MgSnN2 in P3m1 / PW91 / shear modulus (VRH average): 54.14 GPa / modulus of elasticity (Hill average): 139.4 GPa / C11: 189.3 GPa / C12: 82.41 GPa / C13: 61.99 GPa / C33: 190.9 GPa
ferroelectric orthorhombic HfO2, biaxially strained by +1% in the (001) plane / PET-OMat-S (machine-learned potential) / elastic strain energy: 2.995 meV per atom / average in-plane stress (tensile positive): 4.144 GPa
WS2 in P63/mmc, +1% equibiaxial strain in (0001), other strain components zero / HSE06@PBE / theoretical band gap Eg: 1.35 eV [experiment: WS2 (layered van der Waals crystal, P63/mmc): band gap 1.4 eV (300 K, ionic liquid-gated ambipolar transistor transfer curves)]
BaSrZr2O6 in Cmcm, biaxially strained by -1.6% in the (001) plane / GGA-PBE (remark: doubtful) / hole eff. mass (directional harmonic avg.): 2.032 m_0
In4C2Ge in R3m / LDA (remark: doubtful: it includes the strain energy of another functional's geometry) / E_f: 0.85 eV atom⁻¹
Ni3Cu3Sn2 in Pmm2 / LDA (remark: doubtful: it includes the strain energy of another functional's geometry) / E_f: -0.11 eV atom⁻¹
PtNiSi2 in Pmc21, biaxially strained by -2% in the (010) plane / GGA-PBEsol / theoretical band gap Eg: 0.00 eV
BaSrF2Cl2 in Imma / r²SCAN+D4 / electron band mass: 0.57 m_0
Ba2BiVO6 in P4/mmm / GGA-PBEsol / mean atomic volume: 14.6 Å³ per atom
Co3SeSn2S in R3m / GGA-PBEsol / density of states within about 0.2 eV of the Fermi energy: 0.522 states/eV per atom / DOS spin polarization near EF: 35.35 % / max. atomic spin moment ms: 0.303 Bohr magnetons
BaPbS2 in R-3m, -1% strain applied along the [11-20] axis / GGA-PBEsol / elastic strain energy: 0.506 meV per atom / applied uniaxial stress (σ > 0 for tension): -0.540 GPa
VSiC2 in P3m1, non-spin-polarized / GGA-PBEsol / density of states within about 0.4 eV of the Fermi energy: 0.554 states/eV per atom